{"compound": "Y2B3", "space_group": "Cmcm", "method": "r²SCAN", "modulus of rigidity [GPa]": 84, "E [GPa]": 192}
{"compound": "Y3Al", "space_group": "P63/mmc", "method": "r²SCAN", "modulus of rigidity [GPa]": 29, "E [GPa]": 72}
{"compound": "B1 MgTe", "method": "r²SCAN", "modulus of rigidity [GPa]": 34, "E [GPa]": 83.1}
{"compound": "CaCu4P2", "space_group": "P42/mnm, no. 136", "method": "r²SCAN", "modulus of rigidity [GPa]": 61, "E [GPa]": 156}
{"compound": "La4Ga3Ge", "space_group": "Pmm2", "method": "r²SCAN", "modulus of rigidity [GPa]": 31, "E [GPa]": 79}
{"compound": "AuHf", "space_group": "P4/nmm, no. 129", "method": "r²SCAN", "modulus of rigidity [GPa]": 67, "E [GPa]": 175}
{"compound": "orthorhombic FeO3Tm", "method": "r²SCAN", "modulus of rigidity [GPa]": 91, "E [GPa]": 236}
{"compound": "KPd3Tl2", "space_group": "P6/mmm, no. 191", "method": "r²SCAN", "modulus of rigidity [GPa]": 33, "E [GPa]": 86}
{"compound": "GeK2Se3", "space_group": "P-1, no. 2", "method": "r2SCAN+rVV10", "modulus of rigidity [GPa]": 9, "E [GPa]": 22}
{"compound": "C2TaTi2", "space_group": "C2/c, no. 15", "method": "r²SCAN", "modulus of rigidity [GPa]": 137, "E [GPa]": 335}
{"compound": "AsCd2I", "space_group": "Pna21, no. 33", "method": "r2SCAN+rVV10", "modulus of rigidity [GPa]": 9, "E [GPa]": 25}
{"compound": "gamma-Ca2GeO4", "method": "r²SCAN", "modulus of rigidity [GPa]": 48, "E [GPa]": 123}
{"compound": "β-C2O4Rb2", "method": "r²SCAN", "modulus of rigidity [GPa]": 12, "E [GPa]": 31}
{"compound": "Fe5GeB2", "space_group": "I4/mcm", "method": "r²SCAN", "modulus of rigidity [GPa]": 114, "E [GPa]": 287}
{"compound": "BHf3N2", "space_group": "Immm, no. 71", "method": "r²SCAN", "modulus of rigidity [GPa]": 180.9, "E [GPa]": 434}
{"compound": "Co2V2O7", "space_group": "P21/c", "method": "r²SCAN", "modulus of rigidity [GPa]": 52, "E [GPa]": 135}
{"compound": "As2Pa", "space_group": "P4/nmm, no. 129", "method": "r²SCAN", "modulus of rigidity [GPa]": 63, "E [GPa]": 160}
{"compound": "wurtzite AsGa", "space_group": "P63mc, no. 186", "method": "r²SCAN", "modulus of rigidity [GPa]": 47, "E [GPa]": 116, "experiment": "AsGa (F-43m): shear modulus = 46.6 GPa, Young's modulus = 119 GPa (single crystal)"}
{"compound": "Co3Ga2Ta", "space_group": "P-3m1, no. 164", "method": "r²SCAN", "modulus of rigidity [GPa]": 96, "E [GPa]": 248}
{"compound": "Ni5Rh4", "space_group": "I4/mmm, no. 139", "method": "GGA-PBEsol", "modulus of rigidity [GPa]": 117, "E [GPa]": 303}
{"compound": "F7SmZr", "space_group": "P21, no. 4", "method": "r²SCAN", "modulus of rigidity [GPa]": 30, "E [GPa]": 74}
{"compound": "Ir3Ni", "space_group": "I4/mmm, no. 139", "method": "r2SCAN+rVV10", "modulus of rigidity [GPa]": 182, "E [GPa]": 463}
{"compound": "Dy2Mn12P7", "space_group": "P-6", "method": "r²SCAN", "modulus of rigidity [GPa]": 78, "E [GPa]": 181}
{"compound": "Al3MgNi12", "space_group": "P4/mmm, no. 123", "method": "r²SCAN", "modulus of rigidity [GPa]": 94, "E [GPa]": 241}